PET-MAD-S 1.6 (machine-learned potential) run on K2Al2Se3S in P1 finished: bulk modulus K = 15 GPa
GFN1-xTB (tight binding) run on rock salt lead monoselenide finished: cell volume per atom = 26 Å³/atom; vs experiment: volume = 28.71 Å³/atom (diffraction)